PtTiY (P4/nmm) by r²SCAN => resistivity at 300 K 47.6 μΩ cm
Na2InGaTe4 (I-42m) by DFT-LDA => formation energy -0.48 eV/atom
SnPd5 (C2), at the lattice parameters of Ag5Sn by AM05 => calculated band gap 0.00 eV
zircon-type HfSiO4 by HSE06+BSE => binding energy of the lowest direct exciton 1.173 eV, energy of the lowest bright exciton 6.455 eV, refractive index at 589 nm with excitons 1.934
Rb2CsAs (Fm-3m) by PBEsol+D3(BJ) => formation energy -0.36 eV/atom
Y2TeH4 (R-3m), at the lattice parameters of La2TeH4 by GGA-PBEsol => mean distance to the nearest neighbour 2.452 Å, mean distance from the Y site to its 7 nearest neighbours 2.431 Å
Ru2MoNb3 (Cmmm) by r²SCAN => formation energy -0.28 eV/atom
CrMn2Ru (Fm-3m) by MACE-MPA-0 (machine-learned potential) => volume 13.2 Å³/atom
cubic perovskite AlYO3 (Pm-3m) by DFT-LDA => calculated band gap 2.80 eV
Ga2Zn2CaN4 (Cm) by r²SCAN => density 5.547 g/cm³, mean distance to the nearest neighbour 2.010 Å, lattice constant a 11.39 Å, lattice constant b 3.235 Å, lattice constant c 8.134 Å, β of the conventional cell 133.0 °
SnAu2Sb2 (R-3m) by rSCAN => density of states within about 0.2 eV of the Fermi level 0.451 states/eV per atom
zinc blende BAs by HISS (remark: without LO-TO splitting) => highest zone-center phonon 742 cm-1 [experiment: highest zone-centre phonon = 697.7 cm⁻¹ (zinc blende, single crystal, Raman spectroscopy)]